First-principles data

Formula & Symmetry & Case & expt. & Functional & Remark & Result \\
\hline
tetragonal Al1 Fe1 La2 O6 & P4/mmm & - & - & HSE06 hybrid DFT & doubtful & largest spin moment on one atom 1.743 μB \\
Li2NiMn3O8 & R-3m & -0.5% biaxial strain in the (0001) plane & LiNi0.5Mn1.5O4 (P4332): ordered moment = 2.8 μB (for Mn, at 5 K, by neutron diffraction, on a powder) & LDA+U & not the ground state & largest spin moment on one atom 3.065 μB \\
monoclinic Co1 Cu2 Se4 Sn1 & C2 & - & - & DFT (PBEsol) & - & largest spin moment on one atom 1.946 μB \\
monoclinic Co3 Li2 Na4 O6 & C2/c & - & - & r2SCAN meta-GGA & - & largest spin moment on one atom 2.520 μB \\
MgMnOS & Cm & +3.6% uniaxial strain along [100], other dimensions held & - & DFT (PBE) & - & largest spin moment on one atom 4.147 μB; energy relative to the unstrained cell 6.902 meV/atom; uniaxial stress, positive in tension 4.464 GPa \\
triclinic Mn1 Na1 O2 & P$\bar{1}$ & under uniaxial strain of +1% in the [001] direction & unstrained Mn1 Na1 O2 (P-1): ordered moment = 2.92 μB (for Mn, neutron powder diffraction) & vdW-DF & - & largest spin moment on one atom 3.462 μB \\
orthorhombic Fe3 Ga6 Hf1 Nb2 & Immm & - & - & DFT (PBE) & - & largest spin moment on one atom 1.720 μB \\
cubic Al16 Fe7 Zr6 & Fm$\bar{3}$m & - & - & DFT (PBE) & - & largest spin moment on one atom 1.390 μB \\
monoclinic Au2 Si5 Sn2 V4 & C2/m & - & - & DFT (PBE) & - & largest spin moment on one atom 0.050 μB \\
cubic C6 Fe12 Ni11 & Fm$\bar{3}$m & - & - & DFT (PBE) & - & largest spin moment on one atom 1.990 μB \\
cubic perovskite KCoF$_{3}$ & - & - & ordered moment = 3.3 μB (perovskite, for Co) & DFT (PBE) & - & largest spin moment on one atom 2.553 μB \\
monoclinic Bi2 O11 V4 & C2/m & - & - & PBE+U & - & largest spin moment on one atom 1.060 μB \\